First-principles data

Al1 Ca1 In5 [P4/mmm] was studied in DFT (PBEsol) (remark: without LO-TO splitting), where its top optical phonon equals 231 cm-1.
Sn1 Ta1 V1 [Imma] was studied in hybrid DFT (HSE06), where its calculated band gap equals 0.00 eV.
Within SOGGA11, Ca3 Ga1 O1 [Pm3̄m] is found to have a density of states within about 0.4 eV of the Fermi level of 0.570 states/eV per atom and a highest zone-centre vibration of the computed cell of 314.4 cm⁻¹.
As measured, unstrained TiGe2 (Fddd) has a volume of 15.97 Å³/atom (diffraction). Within PET-OMat-S (machine-learned potential), C54 titanium digermanide [Fddd] (ε_biax = -1% in the (100) plane) is found to have a volume of 16.0 Å³/atom.
ScIn2AlN4 [P2/m] was studied in TM, where its hole mass (harmonic mean over directions) equals 0.459 m_e.
Within rigid-ion Morse (force field), NiAs-type BaO [P63/mmc] (-1% biaxial strain in the (10-10) plane) is found to have a lowest optical phonon at the zone centre (negative if imaginary) of 86.78 cm⁻¹.
Experiment gives SnO2 (P42/mnm) a volume of 11.91 Å³/atom (diffraction). anatase-type stannic oxide [I4₁/amd] was studied in DFT (LDA), where its volume equals 13.5 Å³/atom.
C1 Hf1 Mo1 N2 Zr1 [Cmcm] was studied in PET-OMat-S (machine-learned potential), where its shear modulus (Hill average) equals 138.9 GPa, its Young's modulus (Hill average) equals 352.5 GPa, its highest zone-centre vibration of the computed cell equals 637.3 cm⁻¹, its Poisson's ratio (Hill average) equals 0.269, its longitudinal speed of sound in a polycrystal equals 6.727 km/s and its transverse speed of sound in a polycrystal equals 3.781 km/s.